Relaxed structures from a DFT study of Mo on Sb's site in Sb2S3 (Pnma)

They can include metastable forms and reference structures, such as a clean host or a free molecule. Learned potentials proposed many of the starting structures, and made any amorphous part.

A periodic cell (MoS72Sb47, charge +3), relaxed in r2SCAN+rVV10:
120
Lattice="0 11.4668 -11.2231 0 -11.4668 -11.2231 -11.522 0 -11.2231" pbc="T T T"
S -11.349 -0.401 -29.739
Sb -11.504 3.132 -29.481
Sb -9.505 -1.208 -28.006
Sb -11.401 -4.549 -27.408
S -11.501 1.48 -26.964
S -7.711 1.469 -26.982
S -11.498 -2.309 -26.359
S -7.626 -2.367 -26.266
Sb -9.613 2.587 -25.668
S -9.601 -5.235 -25.578
S -9.435 6.264 -25.488
S -9.587 0.545 -24.182
S -5.785 0.505 -24.189
Sb -9.595 -3.231 -24.026
Sb -5.724 -3.246 -23.956
S -7.664 3.436 -23.366
Mo -11.471 -10.174 -22.742
S -7.748 -4.358 -22.726
S -7.554 7.123 -22.662
S -11.356 7.218 -22.703
Sb -7.619 1.132 -22.455
Sb -11.489 1.189 -22.446
Sb -3.717 1.199 -22.41
S -1 -0.732 -21.802
Sb -5.812 4.521 -21.688
Sb -9.708 -7.05 -21.649
Sb -9.674 4.597 -21.59
S -9.685 -1.453 -21.428
S -5.853 -1.512 -21.378
S -9.207 10.014 -21.348
S -9.876 -9.506 -21.043
S -1.795 2.248 -20.898
S -9.635 2.313 -20.606
S -5.737 2.276 -20.62
Sb -7.775 -2.589 -20.165
Sb -11.292 9.255 -20.241
Sb -7.46 8.812 -20.071
S -7.871 -6.467 -20.024
S -4.002 -6.327 -19.973
S -11.491 -6.345 -19.922
Sb -3.997 -2.488 -19.928
S -3.753 5.179 -19.908
S -7.706 5.184 -19.844
S -7.746 -0.522 -18.663
S -3.715 -0.389 -18.688
Sb -7.6 3.089 -18.51
S -7.52 10.844 -18.515
Sb -3.758 3.145 -18.379
Sb -7.755 -8.432 -18.225
S -5.617 -3.323 -18.147
S -9.623 -3.454 -17.852
S -1.873 -3.417 -17.874
S -9.547 8.017 -17.843
S -5.614 7.941 -17.684
S -5.886 -7.184 -17.205
S -2.042 -7.239 -17.209
S -5.683 4.209 -17.179
S -9.602 -7.17 -17.077
S -9.614 4.137 -17.089
S -1.849 4.301 -17.102
Sb -9.557 -1.186 -16.913
Sb -5.737 -1.127 -16.919
Sb -1.853 -1.162 -16.848
Sb -5.702 10.23 -16.765
Sb -11.483 -4.536 -16.074
Sb -3.665 -4.544 -16.13
Sb -7.589 6.833 -16.023
Sb -3.783 6.832 -15.954
Sb -7.639 -4.621 -15.936
S -3.892 -10.02 -15.756
S -3.815 1.445 -15.782
S -7.706 1.379 -15.735
S -7.524 -2.249 -15.255
S -3.842 -2.25 -15.212
S -11.441 -2.325 -14.995
Sb -9.686 2.691 -14.901
S -3.757 9.068 -14.902
Sb -1.974 -8.862 -14.622
Sb -5.777 2.56 -14.554
Sb -1.927 2.563 -14.497
Sb -5.785 -8.926 -14.426
S -1.916 -5.205 -14.391
S -5.697 -5.223 -14.319
S -5.758 6.168 -14.242
S -1.783 6.2 -14.231
S -1.888 -10.803 -12.996
S -5.702 0.513 -13.017
S -1.889 0.528 -12.996
S -9.917 0.52 -12.876
Sb -1.837 8.283 -12.88
Sb -5.697 -3.245 -12.753
Sb -1.901 -3.213 -12.808
Sb -9.485 -3.192 -12.678
S -0.094 -8.099 -12.389
S -7.718 3.452 -12.357
S -3.895 -8.007 -12.183
S -3.837 3.449 -12.2
S -0.005 3.467 -12.175
S -0.024 -4.329 -11.573
S -3.79 -4.33 -11.522
S -3.767 7.214 -11.51
Sb -3.813 1.133 -11.289
Sb -7.627 1.234 -11.333
Sb -5.895 4.521 -10.578
Sb -1.976 -6.866 -10.422
Sb -2.034 4.588 -10.45
S -1.915 -1.436 -10.21
S -5.653 -1.456 -10.148
S -5.906 2.194 -9.626
S -1.949 2.328 -9.421
Sb -0.014 -2.567 -8.929
Sb -3.752 -2.542 -8.915
S -0.024 5.24 -8.632
S -0.049 -0.565 -7.375
S -3.773 -0.583 -7.307
Sb -0.098 3.108 -7.341
Sb -3.938 3.136 -7.199
S -1.882 -3.52 -6.482
Sb -1.866 -1.216 -5.576
S -0.089 1.383 -4.607

A periodic cell (MoS36Sb23, charge +1, atomic moments summing to 1.7 μB), relaxed in r2SCAN+rVV10 with forces of up to 0.15 eV/Å left:
60
Lattice="0 0 -11.2231 0 -11.4668 0 -11.522 0 0" pbc="T T T"
Sb -5.733 -6.934 -10.5
Sb -1.876 -6.86 -10.515
Sb -9.596 -6.846 -10.521
S -9.676 -1.395 -10.175
S -5.811 -1.432 -10.176
S -1.952 -1.421 -10.164
S -9.768 -9.251 -9.72
S -1.7 -9.258 -9.709
S -5.754 -9.23 -9.532
Sb -7.738 -2.517 -8.921
Sb -3.87 -2.533 -8.906
Sb -0.035 -2.538 -8.91
S -7.715 -6.354 -8.74
S -3.78 -6.373 -8.735
S -11.504 -6.27 -8.732
S -7.714 -0.53 -7.366
S -3.872 -0.534 -7.368
S -0.028 -0.536 -7.358
Sb -11.495 -8.289 -7.18
Sb -7.684 -8.344 -7.168
Sb -3.808 -8.356 -7.148
S -9.616 -3.454 -6.596
S -5.786 -3.454 -6.613
S -1.945 -3.456 -6.607
S -5.741 -7.244 -5.976
S -9.581 -7.193 -5.927
S -1.887 -7.201 -5.935
Sb -9.636 -1.189 -5.622
Sb -5.794 -1.193 -5.623
Sb -1.951 -1.193 -5.627
Sb -7.694 -4.552 -4.846
Sb -3.845 -4.557 -4.845
Sb -0.007 -4.55 -4.835
S 0 -10.021 -4.561
S -3.799 -10.051 -4.499
S -7.705 -10.048 -4.49
S -7.692 -2.3 -3.854
S -3.872 -2.301 -3.86
S -0.024 -2.288 -3.856
Sb -9.625 -8.887 -3.294
Sb -5.755 -8.939 -3.258
Sb -1.891 -8.885 -3.298
S -9.612 -5.192 -3.092
S -5.768 -5.232 -3.097
S -1.928 -5.194 -3.091
S -5.734 -10.954 -1.738
S -9.791 -10.839 -1.635
S -1.708 -10.833 -1.612
Sb -9.597 -3.173 -1.57
Sb -5.763 -3.225 -1.574
Sb -1.927 -3.177 -1.562
S -11.501 -7.898 -1.094
S -7.658 -8.012 -1.027
S -3.833 -8.014 -1.018
S -11.517 -4.26 -0.295
S -7.692 -4.306 -0.296
S -3.824 -4.309 -0.293
Mo -11.487 -9.986 -0.103
Sb -7.675 -10.271 -0.019
Sb -3.786 -10.274 -0.018

A periodic cell (MoS72Sb47, charge +1, atomic moments summing to 1.7 μB), relaxed in r2SCAN+rVV10:
120
Lattice="0 11.4668 -11.2231 0 -11.4668 -11.2231 -11.522 0 -11.2231" pbc="T T T"
Sb -11.496 3.193 -29.614
Sb -9.6 -1.175 -28.068
Sb -11.515 -4.563 -27.297
S -11.508 1.449 -27.001
S -7.662 1.44 -26.99
S -11.515 -2.303 -26.304
S -7.666 -2.3 -26.317
Sb -9.588 2.533 -25.72
S -9.585 -5.209 -25.551
S -9.6 6.258 -25.545
S -9.58 0.51 -24.209
S -5.715 0.513 -24.201
Sb -9.583 -3.189 -24.028
Sb -5.745 -3.214 -24.025
S -11.498 -7.905 -23.532
S -11.505 3.428 -23.435
S -7.65 3.425 -23.441
S -11.512 -4.259 -22.756
S -7.67 -4.299 -22.756
S -7.692 7.172 -22.747
Mo -11.489 -9.997 -22.542
Sb -11.502 1.156 -22.455
Sb -7.652 1.155 -22.457
Sb -3.785 1.196 -22.479
Sb -9.597 -6.854 -21.747
Sb -5.721 4.546 -21.698
Sb -9.575 4.552 -21.688
S -9.581 -1.441 -21.394
S -5.735 -1.44 -21.399
S -1.897 -1.414 -21.399
S -9.635 10.065 -21.404
S -9.779 -9.25 -20.943
S -1.697 2.215 -20.944
S -9.571 2.282 -20.697
S -5.697 2.264 -20.727
Sb -11.511 -2.535 -20.134
Sb -7.659 -2.536 -20.128
Sb -3.814 -2.527 -20.132
Sb -11.519 8.94 -20.135
Sb -7.7 8.954 -20.141
S -11.502 -6.274 -19.968
S -7.72 -6.33 -19.956
S -3.76 5.133 -19.959
S -3.849 -6.292 -19.929
S -11.505 5.2 -19.936
S -7.636 5.179 -19.935
S -11.512 -0.514 -18.612
S -7.667 -0.52 -18.604
S -3.83 -0.523 -18.595
S -0.003 -0.526 -18.584
S -7.69 10.957 -18.603
Sb -7.682 -8.321 -18.379
Sb -3.796 3.143 -18.379
Sb -11.5 3.176 -18.426
Sb -7.656 3.157 -18.431
S -5.763 8.033 -17.856
S -9.591 -3.441 -17.844
S -5.75 -3.448 -17.839
S -1.916 -3.449 -17.823
S -9.598 8.025 -17.829
S -5.783 -7.22 -17.167
S -1.916 -7.202 -17.158
S -5.699 4.249 -17.173
S -9.567 4.265 -17.162
S -9.603 -7.179 -17.141
S -1.875 4.286 -17.145
Sb -9.594 -1.176 -16.862
Sb -5.754 -1.185 -16.851
Sb -5.758 10.293 -16.863
Sb -1.916 -1.182 -16.84
Sb -11.517 -4.554 -16.071
Sb -7.675 -4.565 -16.073
Sb -3.83 -4.569 -16.072
Sb -7.678 6.907 -16.082
Sb -3.835 6.913 -16.08
S -11.504 1.44 -15.777
S -3.83 1.438 -15.769
S -3.79 -10.049 -15.728
S -7.695 1.422 -15.734
S -11.519 -2.288 -15.094
S -7.676 -2.302 -15.091
S -3.845 -2.309 -15.083
S -3.839 9.178 -15.104
Sb -5.734 -8.936 -14.501
Sb -1.883 -8.894 -14.528
Sb -5.76 2.537 -14.508
Sb -1.91 2.533 -14.499
Sb -9.606 2.575 -14.533
S -5.762 -5.234 -14.322
S -1.913 -5.214 -14.322
S -5.747 6.242 -14.332
S -1.918 6.262 -14.326
S -5.763 0.518 -12.983
S -1.904 0.51 -12.988
S -1.696 -10.832 -12.843
Sb -9.605 -3.191 -12.794
Sb -5.769 -3.216 -12.8
Sb -1.926 -3.189 -12.804
S -9.782 0.635 -12.848
Sb -1.917 8.278 -12.793
S -3.812 -8.012 -12.253
S -7.67 3.461 -12.254
S -3.836 3.426 -12.217
S -3.837 -4.297 -11.529
S -3.826 7.166 -11.527
S -0.001 7.173 -11.534
Sb -7.674 1.203 -11.258
Sb -3.825 1.154 -11.237
Sb -1.879 -6.858 -10.53
Sb -5.755 4.546 -10.472
Sb -1.905 4.548 -10.464
S -5.774 -1.437 -10.179
S -1.919 -1.441 -10.172
S -5.785 2.261 -9.506
S -1.914 2.278 -9.474
Sb -3.843 -2.531 -8.907
S -3.84 -0.511 -7.388
Sb -3.819 3.155 -7.197
S -1.916 -3.435 -6.63
Sb -1.915 -1.171 -5.645

A periodic cell (MoS72Sb47, charge +1, atomic moments summing to 1.7 μB), relaxed in r2SCAN+rVV10 with forces of up to 0.10 eV/Å left:
120
Lattice="0 11.4668 -11.2231 0 -11.4668 -11.2231 -11.522 0 -11.2231" pbc="T T T"
S -11.504 -0.524 -29.807
Sb -11.42 3.191 -29.61
Sb -9.567 -1.168 -28.074
Sb -11.474 -4.562 -27.297
S -11.437 1.446 -27
S -7.588 1.438 -26.987
S -11.468 -2.302 -26.305
S -7.623 -2.29 -26.332
Sb -9.512 2.53 -25.716
S -9.533 -5.202 -25.561
S -9.567 6.254 -25.533
S -9.508 0.51 -24.204
S -5.635 0.5 -24.196
Sb -9.538 -3.189 -24.032
Sb -5.703 -3.214 -24.031
S -11.405 -7.908 -23.528
S -11.432 3.431 -23.433
S -7.572 3.42 -23.446
S -11.457 -4.264 -22.756
S -7.622 -4.299 -22.763
S -11.493 7.174 -22.757
S -7.657 7.185 -22.74
Mo -11.357 -10.001 -22.539
Sb -7.558 1.151 -22.458
Sb -3.669 1.182 -22.47
Sb -11.419 1.161 -22.45
Sb -9.509 -6.856 -21.751
Sb -5.624 4.539 -21.705
Sb -9.488 4.555 -21.688
S -9.528 -1.439 -21.395
S -5.697 -1.446 -21.394
S -1.888 -1.43 -21.394
S -9.634 10.089 -21.413
S -9.685 -9.249 -20.935
S -1.606 2.202 -20.942
S -9.496 2.285 -20.696
S -5.619 2.263 -20.722
Sb -11.459 -2.535 -20.136
Sb -7.617 -2.542 -20.127
Sb -3.788 -2.547 -20.124
Sb -11.492 8.944 -20.137
Sb -7.674 8.983 -20.148
S -11.419 -6.279 -19.967
S -7.64 -6.321 -19.951
S -3.677 5.126 -19.967
S -3.771 -6.287 -19.918
S -11.43 5.2 -19.936
S -7.555 5.184 -19.942
S -11.454 -0.516 -18.613
S -7.621 -0.53 -18.596
S -3.797 -0.54 -18.588
S -7.659 10.98 -18.61
Sb -7.613 -8.31 -18.375
Sb -3.719 3.139 -18.388
Sb -11.424 3.177 -18.424
Sb -7.578 3.158 -18.446
S -5.727 8.046 -17.883
S -5.711 -3.461 -17.816
S -1.882 -3.458 -17.815
S -9.545 -3.448 -17.83
S -9.563 8.035 -17.84
S -5.708 -7.22 -17.156
S -5.621 4.248 -17.181
S -9.489 4.265 -17.163
S -9.532 -7.173 -17.134
S -1.837 -7.199 -17.148
S -1.801 4.284 -17.147
Sb -9.55 -1.182 -16.853
Sb -5.717 10.3 -16.877
Sb -5.713 -1.194 -16.84
Sb -1.879 -1.19 -16.836
Sb -11.473 -4.554 -16.067
Sb -7.632 -4.573 -16.055
Sb -3.789 -4.578 -16.058
Sb -7.635 6.918 -16.098
Sb -3.791 6.919 -16.094
S -11.421 1.436 -15.776
S -3.752 1.434 -15.772
S -3.709 -10.055 -15.723
S -7.614 1.42 -15.737
S -11.484 -2.288 -15.092
S -7.635 -2.31 -15.072
S -3.8 -2.317 -15.069
S -3.802 9.185 -15.124
Sb -5.657 -8.947 -14.486
Sb -1.802 -8.907 -14.518
Sb -5.677 2.543 -14.526
Sb -1.833 2.534 -14.502
Sb -9.522 2.576 -14.541
S -5.718 -5.241 -14.304
S -1.86 -5.22 -14.315
S -5.704 6.251 -14.348
S -1.888 6.264 -14.332
S -5.675 0.533 -12.982
S -1.827 0.511 -12.988
S -9.69 0.634 -12.853
S -1.602 -10.841 -12.83
Sb -9.569 -3.185 -12.794
Sb -5.72 -3.214 -12.792
Sb -1.874 -3.191 -12.802
Sb -1.882 8.277 -12.793
S -3.727 -8.026 -12.248
S -3.758 3.436 -12.217
S -7.581 3.465 -12.25
S -3.782 -4.297 -11.524
S -3.791 7.16 -11.532
Sb -7.56 1.209 -11.253
Sb -3.724 1.166 -11.235
Sb -1.777 -6.875 -10.536
Sb -1.828 4.548 -10.46
Sb -5.666 4.553 -10.466
S -5.732 -1.428 -10.18
S -1.863 -1.443 -10.174
S -5.709 2.264 -9.504
S -1.836 2.281 -9.466
Sb -3.796 -2.525 -8.91
S -3.788 -0.502 -7.396
Sb -3.74 3.162 -7.181
S -1.867 -3.433 -6.639
Sb -1.868 -1.169 -5.653

A periodic cell (MoS36Sb23, charge +1, atomic moments summing to 1.7 μB), relaxed in r2SCAN+rVV10 with forces of up to 0.16 eV/Å left:
60
Lattice="0 0 -11.2231 0 -11.4668 0 -11.522 0 0" pbc="T T T"
Sb -7.771 -10.27 -11.194
Sb -5.833 -6.953 -10.522
Sb -9.633 -6.766 -10.455
Sb -2.023 -6.888 -10.395
S -9.622 -1.396 -10.164
S -5.778 -1.439 -10.179
S -1.926 -1.404 -10.173
S -1.764 -9.279 -9.676
S -9.812 -9.173 -9.725
S -5.821 -9.184 -9.462
Sb -7.697 -2.526 -8.916
Sb -3.845 -2.525 -8.917
Sb -0.008 -2.523 -8.929
S -7.778 -6.287 -8.696
S -3.822 -6.327 -8.702
S -0.03 -6.247 -8.696
S -7.685 -0.527 -7.373
S -3.845 -0.527 -7.372
S -0.002 -0.536 -7.358
Sb -7.708 -8.317 -7.197
Sb -0.008 -8.283 -7.157
Sb -3.86 -8.365 -7.135
S -9.589 -3.458 -6.593
S -5.756 -3.455 -6.605
S -1.916 -3.453 -6.596
S -5.779 -7.238 -5.987
S -9.614 -7.213 -5.857
S -1.936 -7.202 -5.93
Sb -9.605 -1.188 -5.634
Sb -5.76 -1.192 -5.63
Sb -1.927 -1.186 -5.622
Sb -11.507 -4.557 -4.827
Sb -7.67 -4.56 -4.834
Sb -3.817 -4.56 -4.843
S -3.884 -10.031 -4.551
S -0.08 -10.028 -4.587
S -7.758 -10.046 -4.509
S -11.519 -2.289 -3.856
S -3.852 -2.299 -3.864
S -7.655 -2.306 -3.846
Sb -9.687 -8.946 -3.37
Sb -2.001 -8.887 -3.351
Sb -5.822 -8.951 -3.211
S -9.589 -5.186 -3.079
S -5.742 -5.248 -3.087
S -1.908 -5.184 -3.088
S -5.795 -10.975 -1.764
S -1.813 -10.795 -1.659
S -9.855 -10.837 -1.589
Sb -9.57 -3.156 -1.576
Sb -5.729 -3.24 -1.572
Sb -1.901 -3.163 -1.565
S 0 -7.836 -1.149
S -7.693 -8.009 -1.007
S -3.91 -8.022 -0.981
S -7.665 -4.289 -0.293
S -3.775 -4.308 -0.28
S -11.49 -4.228 -0.296
Mo -0.043 -9.837 -0.175
Sb -3.844 -10.328 -0.049

A periodic cell (MoS72Sb47, charge +1, atomic moments summing to 1.7 μB), relaxed in r2SCAN+rVV10:
120
Lattice="0 11.4668 -11.2231 0 -11.4668 -11.2231 -11.522 0 -11.2231" pbc="T T T"
Sb -9.618 -1.174 -28.078
S -7.727 1.454 -27.021
S -7.685 -2.299 -26.317
Sb -9.629 2.548 -25.723
S -9.614 -5.191 -25.556
S -9.618 6.262 -25.558
S -9.615 0.532 -24.205
S -5.785 0.508 -24.236
Sb -9.617 -3.156 -24.044
Sb -5.769 -3.198 -24.043
S -7.682 3.437 -23.417
S -7.702 -4.275 -22.772
S -7.71 7.165 -22.755
Sb -3.801 1.157 -22.526
Sb -7.672 1.155 -22.445
Sb -9.594 -6.786 -21.711
Sb -5.8 4.512 -21.73
Sb -9.644 4.571 -21.661
S -9.616 -1.424 -21.408
S -5.767 -1.428 -21.406
S -1.907 -1.4 -21.42
S -9.626 10.053 -21.403
S -9.825 -9.179 -20.991
S -1.742 2.161 -20.951
S -9.616 2.294 -20.686
S -5.772 2.282 -20.678
Sb -3.834 -2.509 -20.155
Sb -7.688 -2.529 -20.146
Sb -7.703 8.945 -20.144
S -7.764 -6.301 -19.958
S -3.882 -6.254 -19.94
S -3.771 5.128 -19.943
S -7.731 5.211 -19.911
S -7.699 -0.508 -18.625
S -3.848 -0.507 -18.609
S -0.014 -0.521 -18.592
S -7.702 10.952 -18.609
Sb -7.678 3.155 -18.498
Sb -7.731 -8.314 -18.367
Sb -0.003 3.2 -18.359
Sb -3.826 3.112 -18.287
S -9.617 -3.437 -17.861
S -5.777 -3.433 -17.87
S -1.941 -3.44 -17.836
S -9.61 8.023 -17.834
S -5.777 8.03 -17.849
S -5.837 -7.204 -17.201
S -1.971 -7.21 -17.175
S -5.73 4.269 -17.205
S -9.635 -7.155 -17.133
S -9.619 4.198 -17.089
S -1.903 4.297 -17.111
Sb -9.618 -1.174 -16.893
Sb -5.775 -1.18 -16.869
Sb -1.937 -1.171 -16.853
Sb -5.774 10.294 -16.868
Sb -7.696 -4.556 -16.084
Sb -3.844 -4.555 -16.103
Sb -0.015 -4.558 -16.086
Sb -7.705 6.913 -16.088
Sb -3.857 6.916 -16.077
S -3.878 -10.057 -15.775
S -3.852 1.484 -15.791
S -0.018 1.457 -15.768
S -7.729 1.407 -15.733
S -7.689 -2.293 -15.103
S -3.877 -2.296 -15.11
S -0.017 -2.294 -15.095
S -3.856 9.181 -15.099
Sb -9.67 2.55 -14.653
Sb -1.984 -8.87 -14.612
Sb -5.791 -8.939 -14.515
Sb -5.806 2.544 -14.461
Sb -1.933 2.557 -14.493
S -5.78 -5.239 -14.341
S -1.948 -5.196 -14.343
S -5.766 6.244 -14.33
S -1.931 6.266 -14.329
S -5.794 0.517 -12.997
S -1.958 0.529 -12.989
S -1.8 -10.79 -12.921
Sb -9.623 -3.193 -12.808
Sb -5.787 -3.235 -12.809
Sb -1.958 -3.171 -12.813
S -9.843 0.627 -12.849
Sb -1.933 8.289 -12.81
S -0.005 -7.853 -12.442
S -7.702 3.467 -12.255
S -3.902 -8.012 -12.226
S -3.882 3.44 -12.217
S -0.025 3.442 -12.207
Mo -0.035 -9.839 -11.46
S -3.841 -4.312 -11.532
S -0.024 -4.233 -11.547
S -3.841 7.19 -11.536
S -0.015 7.184 -11.541
Sb -7.818 1.204 -11.239
Sb -3.916 1.156 -11.245
Sb -0.029 1.168 -11.247
Sb -5.796 4.547 -10.522
Sb -1.984 -6.899 -10.4
Sb -1.954 4.571 -10.44
S -5.784 -1.437 -10.185
S -1.951 -1.427 -10.183
S -5.823 2.299 -9.49
S -1.957 2.303 -9.459
Sb -3.862 -2.532 -8.918
Sb -0.017 -2.525 -8.941
Sb -0.01 8.949 -8.932
S -0.029 -6.26 -8.719
S -0.021 5.216 -8.684
S -3.864 -0.511 -7.397
S -0.019 -0.51 -7.403
Sb -3.886 3.163 -7.266
Sb -0.043 3.158 -7.209
S -1.936 -3.437 -6.632
Sb -1.94 -1.175 -5.657
Sb -0.019 -4.537 -4.856
S -0.069 1.424 -4.601
S -0.015 -2.275 -3.878

A periodic cell (MoS36Sb23, charge -1, atomic moments summing to 2 μB), relaxed in r2SCAN+rVV10 with forces of up to 0.13 eV/Å left:
60
Lattice="0 0 -11.2231 0 -11.4668 0 -11.522 0 0" pbc="T T T"
S -10.485 -0.949 -10.663
Sb -9.467 -6.874 -10.584
Sb -1.701 -6.923 -10.634
Sb -5.573 -6.949 -10.484
S -5.924 -1.459 -10.126
S -2.261 -1.466 -10.125
S -1.593 -9.293 -9.736
S -9.585 -9.198 -9.691
S -5.646 -9.193 -9.468
Sb -0.164 -2.349 -9.086
Sb -4.082 -2.651 -8.91
Sb -7.853 -2.538 -8.93
S -11.41 -6.264 -8.81
S -7.595 -6.277 -8.776
S -3.642 -6.349 -8.765
Sb -7.564 -8.287 -7.276
S -7.811 -0.568 -7.342
S -4.013 -0.617 -7.332
S -0.135 -0.487 -7.331
Sb -3.705 -8.317 -7.218
Sb -11.395 -8.245 -7.228
S -2.029 -3.483 -6.566
S -9.714 -3.483 -6.526
S -5.906 -3.491 -6.501
S -9.485 -7.151 -5.992
S -5.626 -7.245 -6.002
S -1.796 -7.174 -5.957
Sb -9.763 -1.185 -5.627
Sb -5.915 -1.203 -5.564
Sb -2.101 -1.207 -5.616
Sb -7.878 -4.568 -4.819
Sb -4.017 -4.583 -4.818
Sb -0.173 -4.57 -4.82
S -11.41 -9.972 -4.56
S -7.599 -10 -4.599
S -3.708 -10.068 -4.539
S -7.807 -2.32 -3.782
S -3.954 -2.313 -3.825
S -0.133 -2.304 -3.811
Sb -5.655 -8.998 -3.294
Sb -1.801 -8.94 -3.26
Sb -9.485 -8.85 -3.329
S -9.735 -5.206 -3.049
S -5.865 -5.239 -3.042
S -2.043 -5.198 -3.042
S -5.655 -11.005 -1.81
S -9.534 -10.818 -1.778
S -1.631 -10.908 -1.655
Sb -5.871 -3.206 -1.568
Sb -2.032 -3.168 -1.552
Sb -9.745 -3.125 -1.634
S -11.394 -7.923 -1.128
S -3.733 -8.053 -1.042
S -7.515 -8.025 -1.045
S -3.934 -4.296 -0.261
S -7.809 -4.217 -0.297
S -0.098 -4.235 -0.273
Sb -7.562 -10.315 -0.1
Mo -11.287 -10.151 -0.079
Sb -3.585 -10.32 -0.029

A periodic cell (MoS72Sb47, charge -1, atomic moments summing to 2 μB), relaxed in r2SCAN+rVV10:
120
Lattice="0 11.4668 -11.2231 0 -11.4668 -11.2231 -11.522 0 -11.2231" pbc="T T T"
Sb -11.436 3.221 -29.645
Sb -9.603 -1.163 -28.122
S -11.456 1.461 -27.008
S -7.639 1.458 -27.015
S -11.519 -2.3 -26.319
S -7.682 -2.288 -26.329
Sb -9.535 2.539 -25.719
S -9.593 -5.195 -25.568
S -9.624 6.254 -25.495
S -9.543 0.523 -24.205
S -5.698 0.492 -24.228
Sb -9.594 -3.191 -24.051
Sb -5.763 -3.217 -24.038
S -11.413 -7.917 -23.565
S -7.598 3.442 -23.462
S -11.457 3.457 -23.433
S -11.51 -4.254 -22.757
S -7.682 -4.293 -22.768
S -7.709 7.283 -22.735
Mo -11.311 -10.145 -22.553
Sb -11.435 1.187 -22.463
Sb -7.526 1.18 -22.481
Sb -3.578 1.151 -22.483
S -10.409 10.541 -21.892
Sb -9.526 -6.872 -21.821
Sb -9.493 4.585 -21.692
Sb -5.595 4.565 -21.684
S -9.592 -1.427 -21.376
S -5.813 -1.439 -21.366
S -2.166 -1.435 -21.372
S -1.611 2.172 -20.973
S -9.624 -9.201 -20.934
S -9.519 2.33 -20.684
S -5.647 2.295 -20.711
Sb -7.633 9.012 -20.262
Sb -3.957 -2.599 -20.101
Sb -11.504 -2.533 -20.104
Sb -7.712 -2.539 -20.105
S -11.444 -6.281 -20.028
S -7.662 -6.293 -19.976
S -3.67 5.139 -20.004
S -11.457 5.248 -19.953
S -7.563 5.24 -19.958
S -3.787 -6.245 -19.922
S -3.889 -0.573 -18.559
S -11.505 -0.51 -18.585
S -7.688 -0.528 -18.566
S -0.042 -0.468 -18.579
S -7.668 10.957 -18.608
Sb -7.587 3.191 -18.494
Sb -7.629 -8.279 -18.412
Sb -11.46 3.216 -18.449
Sb -3.726 3.181 -18.42
S -5.804 -3.455 -17.76
S -1.935 -3.458 -17.809
S -9.607 -3.437 -17.791
S -9.604 8.013 -17.831
S -5.744 8.021 -17.813
S -5.739 -7.196 -17.169
S -1.872 -7.171 -17.163
S -9.553 -7.142 -17.167
S -9.51 4.314 -17.218
S -5.624 4.27 -17.201
S -1.816 4.321 -17.173
Sb -9.62 -1.167 -16.828
Sb -5.772 -1.18 -16.804
Sb -1.925 -1.184 -16.836
Sb -5.78 10.297 -16.843
Sb -3.836 -4.574 -16.069
Sb -0.012 -4.549 -16.122
Sb -7.743 6.933 -16.14
Sb -3.908 6.915 -16.088
Sb -7.703 -4.571 -16.015
S -11.418 1.492 -15.807
S -7.6 1.477 -15.806
S -3.743 1.452 -15.8
S -3.74 -10.049 -15.732
S -3.848 -2.315 -15.062
S -3.832 9.179 -15.08
S -7.701 -2.307 -15.023
Sb -9.504 2.65 -14.604
Sb -5.685 -8.959 -14.493
Sb -1.812 -8.925 -14.493
Sb -5.672 2.548 -14.537
Sb -1.844 2.54 -14.506
S -5.766 -5.227 -14.283
S -1.915 -5.213 -14.323
S -5.763 6.249 -14.34
S -1.93 6.256 -14.293
S -5.676 0.529 -13.032
S -1.843 0.531 -12.983
S -9.568 0.674 -13.034
S -1.632 -10.908 -12.898
Sb -5.766 -3.182 -12.81
Sb -1.916 -3.19 -12.823
Sb -9.67 -3.12 -12.844
Sb -1.949 8.276 -12.798
S -3.744 -8.053 -12.279
S -7.573 3.46 -12.263
S -3.782 3.452 -12.234
S -3.822 -4.272 -11.527
S -3.865 7.162 -11.518
S -0.016 7.205 -11.521
Sb -7.674 1.171 -11.318
Sb -3.801 1.195 -11.247
Sb -1.718 -6.932 -10.658
Sb -5.699 4.563 -10.462
Sb -1.843 4.582 -10.457
S -5.681 -1.401 -10.172
S -1.887 -1.43 -10.154
S -5.71 2.296 -9.485
S -1.871 2.317 -9.465
Sb -0.09 9.134 -9.099
Sb -3.803 -2.543 -8.928
S -3.822 -0.526 -7.368
Sb -3.78 3.191 -7.22
S -1.898 -3.428 -6.597
Sb -1.95 -1.165 -5.62
Sb -0.036 -4.562 -4.802
S -0.012 -2.294 -3.81
